orthorhombic Ba2SiO4 / DFT-PBEsol / heat of formation -3.08 eV atom⁻¹ [experiment: formation enthalpy = -544.8 kcal/mol, or -3.375 eV/atom]
GdGa3O6 (space group R3) / DFT-PBE / heat of formation -2.15 eV atom⁻¹
ZrTiO4 (space group R-3m) / DFT-PBEsol / heat of formation -3.16 eV atom⁻¹ [experiment: ZrTiO4 (alloy, Pbcn): formation enthalpy = -2024 kJ/mol (298.15 K, oxide-melt solution calorimetry)]
VP3O9 (space group Cc) / PBE+U / heat of formation -2.66 eV atom⁻¹
Pb2RuSnO6 (space group I4/m) / RPBE (remark: doubtful: it includes the strain energy of another functional's geometry) / heat of formation -0.92 eV atom⁻¹
ZrHfO4 (space group P4/mmm) / DFT-PBE / heat of formation -3.36 eV atom⁻¹
TaNbVN3 (space group P-6m2), P-6m2 ordering, 0% unlike pairs / DFT-r2SCAN / heat of formation -1.32 eV atom⁻¹
CaBi3 (space group Pm-3m) / DFT (LDA) / heat of formation -0.44 eV atom⁻¹
Sr2NCl (space group R-3m) / DFT-PBE / heat of formation -1.44 eV atom⁻¹
Cu6PtNi (space group P4/mmm) / PBE+rVV10L / heat of formation -0.06 eV atom⁻¹
Pd3PtGe2Ga2 (space group Pm) / DFT-r2SCAN (remark: doubtful: it includes the strain energy of another functional's geometry) / heat of formation -0.55 eV atom⁻¹
MnZnPI (space group Cm) / DFT-PBE / heat of formation -0.15 eV atom⁻¹